Calculated properties

cubic AuNi7 (space group #225) | r2SCAN (remark: doubtful) | DOS within ~0.2 eV of E_F: 1.158 states/eV per atom
tetragonal Sn3AgSr (space group #107) | r2SCAN | density ρ: 6.510 g/cc | average distance from each atom to its closest neighbor: 2.940 Å | cell length a: 4.979 Å | c-axis length: 11.35 Å | mean first-shell distance at the Sn site: 2.921 Å
tetragonal Hf3Te2 (space group #139), +1.5% (001) biaxial strain, out-of-plane dimension fixed | r2SCAN | DOS within ~0.2 eV of E_F: 0.474 states/eV per atom
orthorhombic Ru2Ta2CN3 (space group #25) | vdW-DF-cx | theoretical band gap: 0.00 eV
hexagonal GaCr2B (space group #194) | r2SCAN | DOS within ~0.2 eV of E_F: 0.771 states/eV per atom
tetragonal SnHg2GeAs4 (space group #121) | LDA | formation energy per atom: 0.05 eV per atom
CaCu4In (space group F-43m), -1.5% uniaxial strain along [001] | HSE06 | lowest optical-branch frequency at the BZ center (negative for an imaginary mode): 98.95 cm-1
orthorhombic MnO (space group #36) | HSE06 | theoretical band gap: 1.96 eV [experimental value: MnO (manganosite, Fm-3m): band gap = 3.6 eV]
tetragonal PdPtFeTa (space group #119), +1% equibiaxial strain in (001) | r2SCAN | out-of-plane strain normal to (001): -1.084 %
Y2HfInN (space group P4/mmm) | TM | theoretical band gap: 0.00 eV
wolframite-type TaInO4 | PET-OMAD-S (machine-learned potential) | mean atomic volume: 12.1 Å3/atom [experimental value: volume = 11.98 Å³/atom (diffraction)]
tetragonal CuPS3 (space group #136), P = 2 GPa | DD-RSH-CAM | theoretical band gap: 2.58 eV [experimental value: CuPS3 (P42/mnm) at ambient pressure: band gap = 2.2 eV (298 K, UV-vis diffuse reflectance)]
rhombohedral ScGeSbSe4 (space group #160) | r²SCAN+rVV10 (remark: without LO-TO splitting) | ω_max(Γ): 281 cm-1
hexagonal Zn3Rh2PtZr3 (space group #189) | AM05 | formation energy per atom: -0.72 eV per atom
monoclinic SnZrS3Se (space group #12) | PET-OMAD-S (machine-learned potential) | bulk modulus: 38 GPa
hexagonal AgIrMg4Ge2 (space group #187) | HSE06 | theoretical band gap: 0.00 eV
orthorhombic PbGe3Sn2S2Se4 (space group #38) | rev-vdW-DF2 | mean atomic volume: 24.9 Å3/atom
rhombohedral ordered In0.25Ga0.75Sb (space group #160) | PBEsol | bulk modulus: 48 GPa
chalcopyrite CdGeAs2 | PET-MAD-S 1.6 (machine-learned potential) | lowest optical-branch frequency at the BZ center (negative for an imaginary mode): 52.13 cm-1
orthorhombic AlGa2InAs4 (space group #25) | GW (G0W0@HSE06) | theoretical smallest valence-to-conduction band gap at the same k-point: 1.593 eV
cubic TiCsFrCl6 (space group #216) | r2SCAN | mean atomic volume: 31.5 Å3/atom
tetragonal LaGe2TaO8 (space group #82) | r2SCAN | formation energy per atom: -2.53 eV per atom
orthorhombic Rh6Li3SiGe2 (space group #71) | LDA | DOS within ~0.4 eV of E_F: 0.267 states/eV per atom
tetragonal SnPb4S5 (space group #139) | HSE06 | mean atomic volume: 26.2 Å3/atom
wurtz-stannite CdAg2SiS4, +2.4% equibiaxial strain in (010) | r2SCAN | mean atomic volume: 22.7 Å3/atom
orthorhombic ZnCd3TeS3 (space group #25) | PBEsol | theoretical band gap: 0.67 eV
monoclinic Hf2SrBa3Se6S2 (space group #5) | r2SCAN | maximum zone-centre phonon frequency ω_max of the modelled cell: 351.9 cm-1 | ΔE_mix vs. C2 Ba3SrHf2S8 and C2 Ba3SrHf2Se8: -17.24 meV/atom
tetragonal Al3Nb2 (space group #83) | r2SCAN | phonon-limited in-plane resistivity ρ_ab at 300 K: 30.22 μΩ·cm | 300 K lattice-scattering resistivity along c: 24.35 μΩ·cm | λ_ep: 0.440 | electron mean free path λ (300 K): 5.534 nm
tetragonal CoMnTbSi2 (space group #119) | r2SCAN | mean atomic volume: 15.4 Å3/atom
rhombohedral In4TeSeS2 (space group #160) | rVV10 (remark: without LO-TO splitting) | ω_max(Γ): 241 cm-1
tetragonal GaAgGeSe4 (space group #82) | vdW-DF-C09 | formation energy per atom: -0.33 eV per atom
trigonal Mg6SeO5 (space group #157) | r²SCAN-L | formation energy per atom: -2.50 eV per atom